{"formula": "rhombohedral SrCaN (strontium calcium nitride)", "sg": "R3m", "case": "spin-orbit: if heavy", "xc": "DFT-r2SCAN", "electrical resistivity of a square nanowire 8 nm wide at room temperature (r2SCAN, with any SOC correction) [μΩ-cm]": 26.8, "phonon-limited mass resistivity at room temperature [μΩ cm g/cm³]": 28.5}
{"formula": "triclinic Cs₂Tl₈Al₁₀HfGe₉O₄₀", "sg": "P1", "xc": "DFT-HSE06", "high-frequency dielectric constant": 2.66, "frequency of the lowest Γ-point optical mode [cm⁻¹]": 17, "top of the phonon spectrum at Γ with the LO–TO correction applied [cm⁻¹]": 978}
{"formula": "orthorhombic magnesium thioaluminate (MgAl₂S₄)", "sg": "Cmcm", "xc": "a learned potential, at 300 K with vibrations, on a structure that the potential relaxed and DFT didn't", "volume at room temperature from a machine-learned potential including vibrational effects [Å³ per atom]": 22.37, "experiment": "MgAl2S4 (Pnma): volume 19.10 Å³/atom (diffraction)"}
{"formula": "orthorhombic YTaRu₃OsSn₂", "sg": "Pmm2", "xc": "DFT-r2SCAN", "magnetization M [μB per atom]": 0.00}
{"formula": "rhombohedral Ca₃HgO₄ (calcium mercury oxide)", "sg": "R-3", "xc": "DFT-r2SCAN", "magnetization M [μB per atom]": 0.00}
{"formula": "Ge4Si5O18", "sg": "C2", "xc": "G₀W₀@r2SCAN (with r2SCAN's spin-orbit coupling added)", "calculated G0W0+SOC direct band gap [eV]": 8.44, "calculated energy of the minimum direct gap above Eg in G₀W₀ with SO coupling [eV]": 0.12}
{"formula": "monoclinic CrTiSbO₆", "sg": "P2/c", "xc": "r2SCAN+U", "magnetization M [μB per atom]": 0.00}
{"formula": "triclinic BaLa₂ThB₄O₁₂", "sg": "P-1", "case": "temperature: 300", "xc": "Boltzmann equation in PET-MAD, on a structure that the potential relaxed and DFT didn't", "relative coherence contribution to the lattice thermal conductivity at room temperature (BTE, machine-learned potential) [%]": 40.55, "proportion of heat-carrying phonon scattering due to 4-phonon interactions at room temperature (Peierls-Boltzmann equation, machine-learning force field) [%]": 17.5, "MFP below which phonons contribute 50% of κ_lat at room temperature (ML potential, BTE) [nm]": 5.7, "κL along a at room temperature (MLIP, BTE) [W/(m K)]": 1.31, "bb component of the lattice thermal conductivity tensor at room temperature (BTE with MLIP force constants) [W/(m K)]": 1.10, "phonon thermal conductivity along the c axis at room temperature from the BTE with an ML potential [W/(m K)]": 1.10}
{"formula": "VO2F", "sg": "Cc", "xc": "DFT-r2SCAN", "E_form [eV atom⁻¹]": -2.64}
{"formula": "orthorhombic Sr₃AgHBrF₃", "sg": "Imm2", "xc": "HSE06 with spin-orbit coupling where it matters, averaged at 300 K, over all directions", "average hole effective mass (HSE06) [m_e]": 0.75}
{"formula": "Co7Si6O12Cl14", "sg": "P-3", "xc": "r2SCAN+U+rVV10", "calculated band-gap energy [eV]": 3.04}
{"formula": "rhombohedral Li₂Ni₁₉Si₆O₃₂", "sg": "R3m", "xc": "DFT-r2SCAN", "volumetric mass density [g cm⁻³]": 5.54, "E_compound − E_competing phases [meV/atom]": 17, "crystal binding energy relative to isolated atoms [eV atom⁻¹]": 5.35}
{"formula": "FeAlF5", "sg": "C2/m", "xc": "r2SCAN+U", "volume [Å³ per atom]": 11.8, "experiment": "FeAlF5 (Immm): volume 11.71 Å³/atom (diffraction)"}
{"formula": "rhombohedral SrHfZr₂N₄ (strontium hafnium zirconium nitride)", "sg": "R3m", "case": "(01-18) surface", "xc": "DFT-r2SCAN", "surface energy γ [J m⁻²]": 1.23}
{"formula": "trigonal ZnGa₂ON₂", "sg": "P3m1", "xc": "DFT-r2SCAN", "E_form [eV atom⁻¹]": -0.97}
{"formula": "orthorhombic Sr₂CaGa₈ intermetallic", "sg": "Immm", "case": "(114) surface", "xc": "DFT-r2SCAN", "electron work function [eV]": 3.67}
{"formula": "tetragonal ZnGa₂GeN₄", "sg": "I-42m", "xc": "DFT-r2SCAN", "shear modulus μ [GPa]": 108, "Young's modulus [GPa]": 273}
{"formula": "hexagonal Ti₃N₂Se", "sg": "P6₃/mmc", "xc": "DFT-r2SCAN", "shear modulus μ [GPa]": 116, "Young's modulus [GPa]": 292}
{"formula": "trigonal BeGaAsTe", "sg": "P3m1", "xc": "r2SCAN+rVV10", "volumetric mass density [g cm⁻³]": 5.19, "E_compound − E_competing phases [meV/atom]": 25, "crystal binding energy relative to isolated atoms [eV atom⁻¹]": 3.55}
{"formula": "Al2Si2O7", "sg": "C2/m", "case": "(111) surface", "xc": "DFT-r2SCAN", "remark": "perhaps lowered by a distortion", "surface energy γ [J m⁻²]": 0.71}
{"formula": "Ba4ScCrMo2O12", "sg": "R-3m", "xc": "DFT-r2SCAN", "volume [Å³ per atom]": 13.2}
{"formula": "trigonal ScAsS", "sg": "P3m1", "xc": "DFT-r2SCAN", "volume [Å³ per atom]": 21.0}
{"formula": "monoclinic Pd₇Ga₂O₁₀ (palladium gallium oxide)", "sg": "C2/m", "xc": "a learned potential, on a structure that the potential relaxed and DFT didn't", "volume after relaxation with a machine-learning interatomic potential instead of DFT [Å³ per atom]": 11.57}
{"formula": "rhombohedral LaThAs₂ (lanthanum thorium arsenide)", "sg": "R-3m", "case": "spin-orbit: if heavy", "xc": "the Boltzmann equation for a metal (on r2SCAN's electron-phonon coupling, with PBEsol's spin-orbit correction)", "ρph(300 K) from r2SCAN with any SOC correction [μΩ-cm]": 19.01, "electrical resistivity due to phonon scattering at room temperature in the direction of highest conductivity (r²SCAN plus any spin-orbit coupling correction) [μΩ-cm]": 17.94, "ratio of worst-direction to best-direction resistivity in r2SCAN, after any SOC correction": 1.09, "electron MFP at room temperature (r²SCAN, incl. SOC correction if any) [nm]": 10.2, "Drude relaxation time at room temperature [fs]": 14.5, "electrical resistivity of a square nanowire 8 nm wide at room temperature (r2SCAN, with any SOC correction) [μΩ-cm]": 44.4}